{"formula": "Cu2CdSnS2Se2", "sg": "#1", "case": "50% unlike-species pairs, P1 ordering", "xc": "PET-MAD-S 1.6 (machine-learned potential)", "transverse speed of sound in a polycrystal [km/s]": 2.058, "elastic Debye temperature [K]": 242.6}
{"formula": "Co3Pd2Fe3", "sg": "#156", "xc": "DFT (PBEsol)", "density of states within about 0.2 eV of the Fermi level [states/eV per atom]": 1.248, "spin polarisation near the Fermi level [%]": -68.07, "largest spin moment on one atom [μB]": 2.609, "magnetocrystalline anisotropy (positive for an easy axis) [meV/atom]": -0.179, "magnetocrystalline anisotropy per volume (positive for an easy axis) [MJ/m³]": -2.392, "orbital moment of the most magnetic element [μB]": 0.072}
{"formula": "Y2CuZn4Ga3", "sg": "#115", "case": "+2% equibiaxial strain in (100)", "xc": "SevenNet-0 (machine-learned potential)", "energy relative to the unstrained cell [meV/atom]": 2.464, "mean in-plane stress, positive in tension [GPa]": 1.076}
{"formula": "Sn2ZrS4Te2", "sg": "#164", "xc": "rev-vdW-DF2", "density of states within about 0.2 eV of the Fermi level [states/eV per atom]": 0.387}
{"formula": "Hf2ZrSnS8", "sg": "#1", "case": "P1 configuration", "xc": "r2SCAN+D3(BJ)", "remark": "doubtful", "mean electron effective mass [electron masses]": 0.54}
{"formula": "NaLiV2S4", "sg": "#164", "xc": "PET-OMAD-S (machine-learned potential)", "volume [Å³ per atom]": 14.9}
{"formula": "NaLiZnTe2", "sg": "#156", "xc": "HSE06 hybrid DFT", "lattice constant a [Å]": 4.471, "lattice constant c [Å]": 7.656, "density [g/cm³]": 4.392, "mean distance to the nearest neighbour [Å]": 2.773, "shortest distance from Li to its first shell of neighbours [Å]": 2.692, "longest distance from Li to its first shell of neighbours [Å]": 3.189}
{"formula": "Co4Ni", "sg": "Immm", "xc": "EAM (force field)", "shear modulus (Hill average) [GPa]": 91.18, "Young's modulus (Hill average) [GPa]": 240.3, "Poisson's ratio (Hill average)": 0.318, "longitudinal speed of sound in a polycrystal [km/s]": 6.379, "transverse speed of sound in a polycrystal [km/s]": 3.296, "elastic Debye temperature [K]": 484.6}
{"formula": "Nb5Ta4Co", "sg": "#123", "xc": "r2SCAN meta-GGA", "volume [Å³ per atom]": 17.2}
{"formula": "Ga6AlPSb6", "sg": "Imm2", "case": "-1% biaxial strain in the (001) plane", "xc": "r2SCAN+rVV10", "calculated band gap [eV]": 0.70}
{"formula": "BaAuSn", "sg": "#62", "xc": "r2SCAN meta-GGA", "remark": "doubtful: it includes the strain energy of another functional's geometry", "energy relative to the P-6m2 structure [meV/atom]": 28.38}
{"formula": "Mn6Ga2C", "sg": "#225", "xc": "optPBE-vdW", "volume [Å³ per atom]": 11.7}
{"formula": "Be4Zn2Se5Te", "sg": "#156", "case": "+0.5% equibiaxial strain in (0001)", "xc": "evGW0@r2SCAN", "calculated smallest direct gap [eV]": 3.449}
{"formula": "SrZrSbAsO8", "sg": "#8", "xc": "HSE06 hybrid DFT", "calculated smallest direct gap [eV]": 4.765}
{"formula": "rocksalt hafnium carbide", "xc": "DFT-LDA", "density of states within about 0.2 eV of the Fermi level [states/eV per atom]": 0.143, "shear modulus (Hill average) [GPa]": 200.8, "Young's modulus (Hill average) [GPa]": 482.0, "elastic constant C11 [GPa]": 584.1, "elastic constant C12 [GPa]": 109.9, "elastic constant C44 [GPa]": 179.7, "measured": "shear modulus 179 GPa (rock salt), Young's modulus 424.4 GPa (298 K, density 11.94 g/cm3), C11 500 GPa, C12 114 GPa (B1 NaCl, 298 K), C44 180 GPa"}
{"formula": "CaBiSbB2O7", "sg": "#146", "xc": "MACE-MPA-0 (machine-learned potential)", "elastic constant C44 [GPa]": 31.54, "Poisson's ratio (Hill average)": 0.409, "longitudinal speed of sound in a polycrystal [km/s]": 4.622, "transverse speed of sound in a polycrystal [km/s]": 1.811, "elastic Debye temperature [K]": 259.9}
{"formula": "MoIrRh3Ni3", "sg": "#115", "xc": "MACE-MPA-0 (machine-learned potential)", "elastic constant C44 [GPa]": 132.4, "Poisson's ratio (Hill average)": 0.312, "longitudinal speed of sound in a polycrystal [km/s]": 5.735, "transverse speed of sound in a polycrystal [km/s]": 2.999, "elastic Debye temperature [K]": 421.6}
{"formula": "Ti6Nb3FeRu2", "sg": "#65", "case": "uniaxial strain ∥ [100]: -4.5%", "xc": "r2SCAN meta-GGA", "volume [Å³ per atom]": 15.6}
{"formula": "beta-mercury sulfide", "sg": "#216", "case": "uniaxial strain ∥ [110]: +3.6%", "xc": "Stillinger-Weber (force field)", "energy relative to the unstrained cell [meV/atom]": 6.653, "uniaxial stress, positive in tension [GPa]": 2.365}
{"formula": "Ni2CuSn", "sg": "#123", "xc": "HSE06 hybrid DFT", "remark": "doubtful: it includes the strain energy of another functional's geometry", "formation energy [eV per atom]": -0.15}
{"formula": "HgB2C8N8", "sg": "#164", "case": "under an applied pressure of 0.5 GPa", "xc": "HLE16", "remark": "doubtful", "hole mass (harmonic mean over directions) [m_e]": 3.696}
{"formula": "SrCaNb2O6", "sg": "#31", "xc": "SevenNet-0 (machine-learned potential)", "shear modulus (Hill average) [GPa]": 55.72, "Young's modulus (Hill average) [GPa]": 149.8, "Poisson's ratio (Hill average)": 0.344, "longitudinal speed of sound in a polycrystal [km/s]": 6.726, "transverse speed of sound in a polycrystal [km/s]": 3.279, "elastic Debye temperature [K]": 465.0}
{"formula": "Sr2BiSbO6", "sg": "#148", "case": "under an applied pressure of 4 GPa", "xc": "rSCAN", "mean electron effective mass [electron masses]": 0.48}
{"formula": "Sc4MoIr3", "sg": "#139", "xc": "DFT (PBEsol)", "calculated band gap [eV]": 0.00}
{"formula": "C16H8N2", "sg": "#2", "xc": "r2SCAN+D3(BJ)", "hole mass (harmonic mean over directions) [m_e]": 3.014}
{"formula": "GaAlTe2", "sg": "#187", "xc": "SCAN+rVV10", "calculated band gap [eV]": 0.74}
{"formula": "Mg2Cd2SSe3", "sg": "#156", "xc": "DFT (PBEsol)", "remark": "doubtful", "static dielectric constant": 8.6}
{"formula": "sodium zinc arsenate", "sg": "#82", "xc": "DFT (PBEsol)", "static dielectric constant": 7.0}
{"formula": "Mn5CoPd3Pt", "sg": "#99", "xc": "HSE06 hybrid DFT", "remark": "doubtful: it includes the strain energy of another functional's geometry", "formation energy [eV per atom]": -0.55}
{"formula": "aluminum arsenide", "sg": "#63", "xc": "HSE06 hybrid DFT", "calculated band gap [eV]": 0.00, "measured": "AlAs (zincblende, F-43m): band gap 2.15 eV (300 K, indirect, excitonic gap, photoluminescence)"}
{"formula": "Li3SeH", "sg": "#221", "xc": "DFT (PBEsol)", "hole mass (harmonic mean over directions) [m_e]": 0.439}
{"formula": "CsLiSe", "sg": "#63", "xc": "DFT (PBEsol)", "formation energy [eV per atom]": -1.01}